LaScAl2O6 (P4/mmm), at 10 GPa
functional: PBE
volume: 10 Å^3/atom

rock-salt KI
functional: r²SCAN
theoretical direct band gap: 4.579 eV
observed: band gap 6.1 eV

ordered ZnS0.5Se0.5 (P-4m2), +1.5% equibiaxial strain in (110)
functional: PBE
volume: 22 Å^3/atom

TiZrPb2O6 (R3m)
functional: r²SCAN
remark: doubtful: the cell is unstable against strain in DFT
B_0: 130 GPa
observed: PbZr0.5Ti0.5O3 (alloy): bulk modulus 76 GPa (ceramic, sample possibly porous)

Al4CuMgO8 (F-43m)
functional: PBEsol
remark: doubtful
near-Fermi-level density of states (DOS, window half-width ≈ 0.4 eV): 0.237 states/eV per atom
spin polarization around the Fermi energy: -79.59 %

Al2In2Na3K (P-4m2), -0.5% axial strain in the [110] direction
functional: PBE+D3
near-Fermi-level density of states (DOS, window half-width ≈ 0.2 eV): 0.197 states/eV per atom

HfSSe, two-dimensional (2D) nanosheet, under an in-plane biaxial strain of +1.6%
functional: PW91
remark: without LO-TO splitting
ω_max(Γ): 291 cm-1

MgBa2Cl4I2 (I4/mmm), at a pressure of 0.5 GPa
functional: PBE
theoretical direct band gap: 3.534 eV

Pb2HfTiSe6 (Pmm2)
functional: PBE+U
remark: doubtful
hole effective mass (harmonic mean over directions): 0.473 m0

TaTiSi4 (Amm2), +0.75% equibiaxial strain in (001)
functional: PBEsol
a-axis lattice constant: 3.603 Å
unit cell dimension b: 3.555 Å
lattice parameter c: 13.46 Å
density: 6.574 g/cm3
mean distance to the closest neighbouring atom: 2.517 Å
min. Si–1NN distance: 2.418 Å

ordered Hf0.5Zr0.5N (P-6m2), -3% [0001] uniaxial strain, lateral dimensions fixed
functional: PET-MAD-S 1.6 (machine-learned potential)
energy difference ΔE with respect to the unstrained lattice: 17.40 meV atom⁻¹
σ_uniaxial (tensile > 0): -16.26 GPa

ordered InP0.6Sb0.4 (Cm), +3.6% equibiaxial strain in (001)
functional: PBEsol
a-axis lattice constant: 14.86 Å
unit cell dimension b: 4.494 Å
lattice parameter c: 10.59 Å
density: 5.068 g/cm3
mean distance to the closest neighbouring atom: 2.631 Å
min. P–1NN distance: 2.556 Å

GeBi3SbS7 (P3m1)
functional: HSE06
theoretical direct band gap: 1.024 eV

BC2N (P222_1), -0.8% equibiaxial strain in (010)
functional: PBEsol
lowest zone-center optical phonon frequency (negative if imaginary): 690.2 cm-1
one-third of the trace of the high-frequency dielectric tensor: 5.647

SnGeO2 (P4/nmm)
functional: LDA
volume: 15 Å^3/atom

GaInAl2O6 (P-6m2)
functional: LDA
theoretical direct band gap: 1.849 eV

HgInO2 (P4mm)
functional: PBE+D3(BJ)
near-Fermi-level density of states (DOS, window half-width ≈ 0.2 eV): 0.354 states/eV per atom

Cr2MgSe4 (Fd-3m)
functional: PBE
volume: 22 Å^3/atom

ordered Zr0.25Ti0.75O2 (Cm), +1% equibiaxial strain in (010)
functional: CHGNet 0.3.0 (machine-learned potential)
volume: 13 Å^3/atom

Al3AuLa (I4mm)
functional: PBE
volume: 21 Å^3/atom

anatase-type ZrO2 (I41/amd)
functional: GW (G0W0@PBEsol)
theoretical direct band gap: 5.984 eV
observed: ZrO2 (monoclinic, P21/c): smallest direct gap 5.3 eV (electron energy loss spectroscopy)

GeTiO3 (Pm-3m), at 3 GPa
functional: PBE
volume: 12 Å^3/atom

MoZrP2 (Imm2), +1% axial strain in the [001] direction
functional: PBEsol
volume: 16 Å^3/atom

L12 Fe3Ni (Pm-3m), -0.5% uniaxial strain along [001]
functional: MACE-MPA-0 (machine-learned potential)
volume: 12 Å^3/atom